Computed values

## Cd3HgTe4 (space group P3m1)
mTASK results
calculated smallest valence-to-conduction band gap at the same k-point: 1.024 eV
expt.: Cd0.75Hg0.25Te (alloy, F-43m): optical gap = 1.15 eV (film, electrodeposited as x = 0.72, annealed at 300 C with Hg loss, optical absorption)

## Ga2 N4 Sc1 Y1 (space group C2/m, no. 12), lattice parameters set to YScIn2N4 values
N12-SX results
calculated smallest valence-to-conduction band gap at the same k-point: 2.529 eV

## ordered LiAl0.5In0.5Se2 (space group I-4, no. 82)
HSE06 hybrid DFT results
calculated smallest valence-to-conduction band gap at the same k-point: 3.204 eV
mh* (harmonic average over directions): 0.654 mₑ
G_VRH: 17.49 GPa
Young's modulus E in the Hill approximation: 45.28 GPa
single-crystal elastic constant C11: 50.89 GPa
single-crystal elastic constant C12: 24.91 GPa

## Be1 S2 Zn1 (space group P3m1, no. 156), uniaxial [1-100] strain of -2%
TASK results
calculated smallest valence-to-conduction band gap at the same k-point: 4.791 eV

## Cl1 La1 Te1 (space group P4/nmm, no. 129)
QSGW results
calculated smallest valence-to-conduction band gap at the same k-point: 1.666 eV

## Ge7 Si4 Sn1 (space group P3m1, no. 156)
HSE06 hybrid DFT results
calculated smallest valence-to-conduction band gap at the same k-point: 0.232 eV

## Ag3TaSe2Te2 (space group Cmm2)
HSE06 hybrid DFT results
calculated smallest valence-to-conduction band gap at the same k-point: 2.533 eV
mh* (harmonic average over directions): 0.505 mₑ

## ordered Na0.75Li0.25HSe (space group P1, no. 1)
HSE06 hybrid DFT results
calculated smallest valence-to-conduction band gap at the same k-point: 3.727 eV

## Cu1 K1 Na4 O2 Se1 (space group P4/mmm, no. 123), uniaxial [001] strain of +1.5%
HSE06 hybrid DFT results
calculated smallest valence-to-conduction band gap at the same k-point: 2.844 eV

## Na7 O6 Ta1 (space group R3, no. 146)
DFT (PBEsol) results
calculated smallest valence-to-conduction band gap at the same k-point: 2.821 eV

## Al5 Bi3 Se3 (space group Pmm2, no. 25)
HLE16 results
calculated smallest valence-to-conduction band gap at the same k-point: 0.336 eV

## Al1 Li2 S2 Se2 Tl1 (space group C2, no. 5)
HSE06 hybrid DFT results
calculated smallest valence-to-conduction band gap at the same k-point: 2.132 eV

## Si11 Sn1 (space group P3m1, no. 156), lattice parameters set to GeSi11 values
HLE17 results
calculated smallest valence-to-conduction band gap at the same k-point: 0.467 eV

## I1 Li1 (space group P-3m1, no. 164), uniaxial [1-100] strain of +0.5%
vdW-DF2 results
calculated smallest valence-to-conduction band gap at the same k-point: 3.843 eV
expt.: unstrained I1 Li1 (NaCl structure, Fm-3m): band gap = 6.1 eV

## K2 P2 Pt1 (space group Cmcm, no. 63)
revM06 results
calculated smallest valence-to-conduction band gap at the same k-point: 3.007 eV

## GaAl6BN8 (space group P-4m2), +2% biaxial strain in the (001) plane
M06-HF results
calculated smallest valence-to-conduction band gap at the same k-point: 9.683 eV

## Ba1 O3 Ti1 (space group R-3, no. 148)
DD-r2SCANH results
calculated smallest valence-to-conduction band gap at the same k-point: 6.060 eV
expt.: Ba1 O3 Ti1 (tetragonal, P4mm): smallest direct gap = 3.13 eV (single crystal, 298 K, from k^2 extrapolation, optical absorption edge)

## B3 BeTe
HSE06 hybrid DFT results
calculated smallest valence-to-conduction band gap at the same k-point: 4.493 eV
expt.: smallest direct gap = 4.1 eV (zinc blende, 300 K, optical reflection)

## Ag2 Be1 S4 Ti1 (space group I-42m, no. 121), uniaxial [100] strain of -3%
DFT (PBEsol) results
calculated smallest valence-to-conduction band gap at the same k-point: 1.047 eV

## AcHgO6I (space group P312), +1.5% biaxial strain in the (0001) plane
DD-PBE0+SOC results
calculated smallest valence-to-conduction band gap at the same k-point: 3.869 eV

## 4H-Ge (space group P6_3/mmc, no. 194)
HSE06 hybrid DFT results
calculated smallest valence-to-conduction band gap at the same k-point: 0.547 eV

## Cl2 H1 K1 (space group R-3m, no. 166), lattice parameters set to TlHCl2 values
DD-r2SCANH+SOC results
calculated smallest valence-to-conduction band gap at the same k-point: 9.164 eV

## Al1 As2 In5 P4 (space group P3m1, no. 156), (0001) in-plane biaxial strain of +1.6%
HSE06 hybrid DFT results
calculated smallest valence-to-conduction band gap at the same k-point: 1.192 eV
strain energy per atom: 5.886 meV/atom
average in-plane stress (tensile positive): 2.246 GPa

## monoclinic Cu2GeS3 (space group Cc), +1.5% biaxial strain in the (001) plane
vdW-DF-cx results
remark: doubtful: the gap is so narrow that the bands may be crossed or inverted
calculated smallest valence-to-conduction band gap at the same k-point: 0.097 eV
expt.: unstrained Cu2GeS3 (Cc): band gap = 1.65 eV (powder, 295 K, quantum-efficiency edge)

## Cd3 Se2 Te4 Zn3 (space group Cm, no. 8)
GW (G₀W₀@r2SCAN) results
calculated smallest valence-to-conduction band gap at the same k-point: 1.405 eV

## PbFe2S4 (space group I4/m)
GW (G₀W₀@r2SCAN) results
calculated smallest valence-to-conduction band gap at the same k-point: 1.802 eV

## In1 Se3 Y1 (space group P2_1/m, no. 11)
DD-RSH-CAM results
calculated smallest valence-to-conduction band gap at the same k-point: 2.655 eV

## Al1 Ga1 N3 Sc1 (space group I4mm, no. 107), (110) in-plane biaxial strain of +3%
HSE06 hybrid DFT results
calculated smallest valence-to-conduction band gap at the same k-point: 2.033 eV
strain energy per atom: 20.26 meV/atom
average in-plane stress (tensile positive): 10.30 GPa

## ordered Zn0.5Cd0.5S0.5Se0.5 (space group Cm, no. 8), P = 1 GPa
HSE06 hybrid DFT results
calculated smallest valence-to-conduction band gap at the same k-point: 2.171 eV
expt.: Zn0.5Cd0.5S0.5Se0.5 (wurtzite, P63mc): band gap = 2.43 eV (film, 300 K, optical transmission)

## KNbF6 (space group Fm-3m)
HSE06 hybrid DFT results
calculated smallest valence-to-conduction band gap at the same k-point: 7.845 eV

## Al1 Cd1 In1 Te4 (space group I-4, no. 82), lattice parameters set to ZnInAlTe4 values
DFT (PBEsol) results
calculated smallest valence-to-conduction band gap at the same k-point: 1.212 eV

## ordered Cd0.25Zn0.75Se0.5Te0.5 (space group Pm, no. 6)
WC results
calculated smallest valence-to-conduction band gap at the same k-point: 0.419 eV